gamma-molybdenum monocarbide | SCAN | density of states within about 0.4 eV of the Fermi level 0.211 states/eV per atom
monoclinic ordered Sn0.5Ge0.5 (P2_1/m), neutral V_Ge (next to 4 Sn), 24-atom simulation cell | r²SCAN | density of states within about 0.4 eV of the Fermi level 0.220 states/eV per atom
monoclinic YAl3N4 (Cm), C_N (site 3 of 8), with 6.25% carbon | PBEsol | lattice constant a 21.32 Å | lattice constant b 3.276 Å | lattice constant c 5.788 Å | mean distance from the doped site to its 3 nearest neighbours 2.001 Å | change in volume per atom 0.815 %
rhombohedral MgGeSn2O6 (R3) | MACE-MPA-0 (machine-learned potential) | elastic constant C44 41.59 GPa | Poisson's ratio (Hill average) 0.351 | longitudinal speed of sound in a polycrystal 5.674 km/s | transverse speed of sound in a polycrystal 2.721 km/s | elastic Debye temperature 390.9 K
AlBAs2 (R3m) | PBE | computed band gap 0.4 eV
trigonal Cd3MgZn2O6 (10-10) surface (P31m), film 15.2 angstroms in thickness | r2SCAN+D4 | electron affinity 4.7 eV
hexagonal RuRh (P-6m2) | PBEsol | density of states within about 0.2 eV of the Fermi level 1.069 states/eV per atom | mean Fermi velocity 4.717 10⁵ m/s
trigonal Ga3PSb2 (P3m1), neutral Ga_i, 24-atom simulation cell, with respect to the elemental phases | PBEsol | defect formation energy 1.6 eV
rhombohedral BeGeAs2 (11-20) surface (R3m), film 5.7 angstroms in thickness | PW91 (remark: doubtful) | density of states within about 0.2 eV of the Fermi level 0.264 states/eV per atom
tetradymite-type Bi2Se2Te, nanosheet, 1L nanosheet | rev-vdW-DF2 | energy of formation -0.2 eV/atom
trigonal AgCuAl (11-20) surface (P3m1), film 5.6 angstroms in thickness | PBEsol | work function 4.2 eV
rhombohedral CaMg (11-20) surface (R-3m), film 3.7 angstroms in thickness | PET-OMat-S (machine-learned potential) | surface energy 0.5 J/m2
monoclinic Ca3MgCl8 (C2/m) | PET-MAD-S 1.6+D3(BJ) (machine-learned potential) | energy of formation -2.6 eV/atom
monoclinic PtPdSe4 (P2_1/c), P_Se (site 2 of 2), substitution level 1/16 | rev-vdW-DF2 (remark: doubtful) | lattice constant a 5.975 Å | lattice constant b 7.012 Å | lattice constant c 5.904 Å
triclinic As3SbSeTe5 (P1), I_Te (site 4 of 5), substitution level 1/15 | r²SCAN (remark: doubtful: it includes the strain energy of another functional's geometry) | substitution energy 0.1 eV
Mg2SnSiN4 (Pc) | PBEsol | bulk modulus 150 GPa
trigonal HgTiN2 (11-20) surface (P3m1), film 3.4 angstroms in thickness | HSE06 | computed band gap 2.7 eV
orthorhombic CoNiAs2 (Pnnm) | PBE (remark: doubtful) | energy of formation -0.3 eV/atom
Mo3S4Te2, neutral S vacancy (site 1 of 4) in a sheet, 27-atom cell | LDA | computed widest gap near the Fermi level 0.791 eV | computed gap between filled and empty levels 0.791 eV
orthorhombic IrCoNiSi6 (100) surface (Imm2), film 3.8 angstroms in thickness | PBEsol | surface energy 1.7 J/m2
AlGaB4N6 (Pm), Si substituting for B (site 1 of 4), 1 in 8 | r²SCAN | net spin moment of the cell 0.999 μB | largest spin moment on one atom 0.077 μB
monoclinic NiWO4 (nickel tungstate) (P2/c), (001) surface plane, film 7.3 angstroms in thickness | LDA | computed band gap 0.0 eV; vs lab value: bulk NiWO4 (monoclinic wolframite, P2/c): band gap 3.0 eV (powder, 300 K, optical absorption)
GeSi2N4 (P21/m), (010) surface, 7.4 Å film | SevenNet-0 (machine-learned potential) | surface energy 2.3 J/m2
CdZnS2 (P3m1) | rev-vdW-DF2 | volume 23 Å³/atom
orthorhombic Na2CrO4 (sodium chromate) (Cmcm), N_O (3-fold site), with 4.17% nitrogen | r²SCAN | lattice constant a 5.834 Å | lattice constant b 9.169 Å | lattice constant c 7.115 Å | mean distance from the doped site to its nearest neighbour 1.691 Å
trigonal PtNiTe2 (10-10) surface (P-3m1), film 7.2 angstroms in thickness | PBE | density of states within about 0.2 eV of the Fermi level 0.578 states/eV per atom
rhombohedral antimony (11-20) surface (R-3m), film 4.4 angstroms in thickness | PBE | surface energy 0.2 J/m2
Ti2CuAl (P4/mmm) | PBEsol | density of states within about 0.4 eV of the Fermi level 1.068 states/eV per atom | largest spin moment on one atom 0.000 μB
monoclinic NiCu2 (C2/m) | PBEsol | density of states within about 0.2 eV of the Fermi level 0.598 states/eV per atom
monoclinic ordered Ge0.75Si0.25O2 (C2/m), neutral V_Ge (site 2 of 2), 36-atom simulation cell | LDA (remark: doubtful: the moment doesn't fit the electron count, so bands are partly filled on this k-mesh) | computed widest gap near the Fermi level 2.300 eV | computed gap between filled and empty levels 0.000 eV
CoCu2Al (R-3m) | PBEsol | density of states within about 0.4 eV of the Fermi level 0.683 states/eV per atom | spin polarisation near the Fermi level -45.46 % | largest spin moment on one atom 1.642 μB
orthorhombic HfZrN (100) surface (Pmn2_1), film 8.2 angstroms in thickness | PBE | surface energy 2.3 J/m2